MACE-MPA-0 (machine-learned potential) run on Mg5MnSe2Te4 (space group Cm) finished: E_f = -0.9 eV/atom
SCAN run on AgTe2Se (space group I4/mmm) (remark: doubtful) finished: electronic density of states near the Fermi level (within about 0.2 eV) = 0.501 states/eV per atom
PBE run on intermetallic ErCr4Ga8 (space group I4/mmm) (remark: 4f levels left out) finished: calculated band gap on the k-point mesh, which may exceed the true gap (0 if below 0.1 eV) = 0.00 eV
PBEsol run on manganese nickel fluoride MnNiF4 (space group Cmmm), (001) biaxial strain, ε_∥ = +2%, ε_⊥ = 0 finished: calculated band gap = 0.5 eV
PBEsol run on cubic perovskite KMnF3 (space group Pm-3m) (remark: not the ground state) finished: mass density = 3.388 g cm⁻³, mean nearest-neighbour distance = 2.273 Å, cell parameter a = 4.199 Å, average distance from the Mn site to its 6 nearest neighbors = 2.099 Å; vs lab value: density 3.42 g/cm³ (perovskite), a = 4.19 Å (perovskite, 298 K, cubic or pseudocubic cell)
PBE+D3(BJ) run on InB3N2P2 (space group P3m1) finished: electronic density of states near the Fermi level (within about 0.2 eV) = 0.288 states/eV per atom
LDA run on Nb2S3Se (space group P3m1) finished: E_f = -1.2 eV/atom
vdW-DF-cx run on RhCo (space group R-3m) finished: electronic density of states near the Fermi level (within about 0.2 eV) = 1.601 states/eV per atom, mean magnitude of the group velocity on the Fermi surface = 3.514 10⁵ m/s, spin polarisation near the Fermi level = -10.80 %, maximum local spin moment = 1.636 Bohr magnetons
LDA run on intermetallic AgInCuSn (space group Pmn2_1), shear strain of +2.4% between the [100] and [010] directions finished: electronic density of states near the Fermi level (within about 0.2 eV) = 0.346 states/eV per atom, total energy per atom referenced to zero strain = 1.258 meV per atom, tangential stress = 0.783 GPa
LDA+SOC run on MoN (space group P-6m2), on the lattice of NbN finished: calculated band gap = 0.0 eV; vs lab value: unstrained MoN (hexagonal, ordered, P63mc): band gap 0 eV (a metal, no gap)
LDA run on mercury lanthanum telluride HgLaTe2 (space group R-3m) finished: cell volume per atom = 32 Å^3/atom
rSCAN run on full-Heusler Co2MnSb (remark: doubtful) finished: electronic density of states near the Fermi level (within about 0.2 eV) = 0.201 states/eV per atom, spin polarisation near the Fermi level = 99.15 %
MACE-MPA-0 (machine-learned potential) run on lead copper hydride PbCuH4 (space group P4/mmm) (remark: doubtful: it relaxed to a cell whose proportions differ from the given one's by over 8%) finished: elastic constant C11 = 44.59 GPa, elastic constant C12 = 41.41 GPa, elastic constant C13 = 18.37 GPa, elastic constant C33 = 57.43 GPa, elastic constant C44 = -8.40 GPa
PET-OMat-S (machine-learned potential) run on cobalt gallium germanide Co4GaGe3 (space group Pmc2_1), at 3 gigapascals finished: cell volume per atom = 13 Å^3/atom
SevenNet-0 (machine-learned potential) run on manganese chloride MnCl2 (space group Fm-3m) (remark: not the ground state; doubtful: it includes the strain energy of another functional's geometry) finished: ΔE relative to R-3m = 326.4 meV per atom
PET-OMat-S (machine-learned potential) run on CdTi2SiO6 (space group P-3m1) finished: lowest zone-center optical phonon frequency (negative if imaginary) = -240.5 cm-1
PBE run on LaScY2O6 (space group R3), on the lattice of LaScBi2O6 finished: lowest zone-center optical phonon frequency (negative if imaginary) = 98.43 cm-1, mean high-frequency relative permittivity = 4.443, zero-frequency electronic refractive index (directional average) = 2.108, linear birefringence (e-ray index minus o-ray index) = -0.073
HSE06@PBE run on GaB4P5 (space group Cm), -1.2% biaxial strain parallel to (001) finished: calculated band gap = 1.0 eV
PBE run on Ba2Au3Sb3O8 (space group R32) finished: cell volume per atom = 17 Å^3/atom
LDA run on Sn6SSe2Te3 (space group C2/m), (001) biaxial strain, ε_∥ = +2%, ε_⊥ = 0 finished: total energy per atom referenced to zero strain = 8.339 meV per atom, average of the two in-plane principal stresses (tension taken as positive) = 2.318 GPa
PET-OMat-S (machine-learned potential) run on lead tin titanium oxide Pb2SnTiO6 (space group P4mm), -4.5% biaxial strain parallel to (001) finished: total energy per atom referenced to zero strain = 4.731 meV per atom, average of the two in-plane principal stresses (tension taken as positive) = -2.436 GPa
PBE+D3(BJ) run on Al3P2Sb (space group Imm2) finished: cell volume per atom = 23 Å^3/atom
PBE run on Pb2Ge3C5 (space group C2) finished: electron effective mass m* = 0.10 m_e
revPBE run on lanthanum titanium silicide LaTi3Si4 (space group Pm), -2.4% biaxial strain parallel to (010) finished: calculated band gap = 0.0 eV
PBE run on LaTaP2I2 (space group R-3m) (remark: doubtful) finished: electronic density of states near the Fermi level (within about 0.2 eV) = 0.227 states/eV per atom
r2SCAN run on B-α CsSnI3, uniaxial strain ε = +2.4% along [111] finished: calculated band gap = 0.5 eV
CHGNet 0.3.0 (machine-learned potential) run on titanium iron hydride TiFeH2 (space group Cmmm), -0.8% biaxial strain parallel to (001) finished: cell volume per atom = 7 Å^3/atom; vs lab value: unstrained TiFeH2 (P2/m): volume 7.78 Å³/atom (diffraction)
RPBE run on lithium cobalt nickel carbide Li2Co3Ni3C2 (space group P-4m2) finished: magnetic moment per atom = 0.1 μB/atom
rev-vdW-DF2 run on C (space group Fmmm), uniaxial strain ε = +2% along [100] finished: maximum first-shell C–neighbour separation r_max = 1.442 Å, average transverse strain = -0.159 %
PET-MAD-S 1.6 (machine-learned potential) run on Hg10SSe8Te (space group Cm) finished: E_f = -0.2 eV/atom
LDA run on Ru2Ni (space group P-3m1) finished: E_f = 0.2 eV/atom
PW91 run on MgCdCuO3 (space group P3m1) finished: electronic density of states near the Fermi level (within about 0.4 eV) = 0.457 states/eV per atom, maximum local spin moment = 0.001 Bohr magnetons